At the revTPSS level, RbLiPb2Cl6 in P4/mmm (at 3 GPa) shows a computed band gap of 2.12 eV.
According to LDA, CdI2-type vanadium(II) chloride (remark: not the ground state) has a computed band gap of 0.66 eV.
At the PBEsol level, manganese chromite in F-43m (-2% biaxial strain in the (001) plane) shows a computed band gap of 0.43 eV. In experiments on unstrained MnCr2O4 (Fd-3m), the band gap is 2.5 eV (single crystal, 10 K, optical conductivity onset from reflectivity).
According to PBE, Be2RuPt in P4/mmm (+1.2% shear strain between [100] and [001]) has a computed band gap of 0.00 eV.
At the HSE06@PBE level, Sn3S2Se in C2/m (-2% uniaxial strain along [001]) shows a computed band gap of 0.44 eV.
According to PBEsol, lead metastannate in Amm2 has a computed band gap of 0.74 eV. Measurements on PbSnO3 (Fd-3m) find a band gap of 2.8 eV (powder, UV-vis diffuse reflectance).
At the HSE06@PBE level, bismoclite (bismuth chloride oxide) (+2% uniaxial strain along [001], other dimensions held) shows a computed band gap of 3.60 eV. When unstrained BiOCl (P4/nmm) is measured, the band gap is 3.46 eV (at an unstated temperature).
At the HSE06 level, Zn4GeSiO8 in I-4 shows a computed band gap of 4.06 eV.
According to PBE+D3(BJ), Mg3ZnO4 in R-3m (+1% uniaxial strain along [0001]) has a computed band gap of 3.25 eV.
At the HSE06@PBE level, CsKHfF6 in P3m1 (+2.4% biaxial strain in the (0001) plane) shows a computed band gap of 9.34 eV.
At the LDA level, K2CdSiSe4 in I-4 shows a computed band gap of 1.72 eV.
At the PBE0@PBE level, InGaSe2 in R3m (+4.5% uniaxial strain along [1-100]) (remark: doubtful: a single step from semilocal orbitals may not be sound here) shows a computed band gap of 1.01 eV.
At the HSE06@PBE level, Cs2YAgF6 in Fm-3m (+3% biaxial strain in the (110) plane) shows a computed band gap of 5.29 eV.
At the AM05 level, GaAlNAs in P3m1 (+1.5% uniaxial strain along [0001]) shows a computed band gap of 0.00 eV.
According to LDA, Pd2Se3S in Pc (at 3 GPa) has a computed band gap of 0.00 eV.
According to HSE06@PBE, GeSn3O4 in P4mm has a computed band gap of 1.21 eV.
According to HSE03, a freestanding sheet of manganese telluride (remark: not the ground state) has a computed band gap of 0.00 eV.
According to HSE06, Ba2SnTiO6 in P4/mmm (started as P4/mmm) has a computed band gap of 3.74 eV.
At the PBEsol level, BeZnSnGeP4 in I-4 shows a computed band gap of 0.99 eV.
At the PBE0@PBE level, SnWO5 in Pm (+1.5% biaxial strain in the (010) plane) shows a computed band gap of 3.30 eV.
At the PBE+rVV10L level, TiMoSe4 in P-6m2 shows a computed band gap of 0.00 eV.
According to PBE+D3(BJ), Mg2ZnCl6 in C2/m (+1% biaxial strain in the (001) plane) has a computed band gap of 4.56 eV.
According to HSE06@PBE, K2AuAs in Cmcm (-1% biaxial strain in the (001) plane) has a computed band gap of 1.53 eV.
According to GW (G₀W₀@PBE), Sn2SSe in Pmn21 (at 2 GPa) has a computed band gap of 0.82 eV.
According to PBE, PbHgSeTe in R3m has a computed band gap of 0.00 eV.
At the PBE level, HfZrRuN3 in P21/m shows a computed band gap of 0.00 eV.
At the PBE level, Ca4CCl4 in I4/mmm shows a computed band gap of 0.84 eV.
At the PBEsol level, PbAs2O6 in P-31m (at 10 GPa) shows a computed band gap of 2.28 eV.
According to SCAN, CsRbMnH6 in F-43m (on the lattice of CsKMnH6) has a computed band gap of 3.43 eV.
According to PW91, Hf2Sn2SeS7 in P1 has a computed band gap of 0.27 eV.
According to LDA, YGa2AlO6 in Cm has a computed band gap of 2.94 eV.
At the PBEsol level, Mn2AuZn in P4/mmm (+2% uniaxial strain along [110]) shows a computed band gap of 0.00 eV.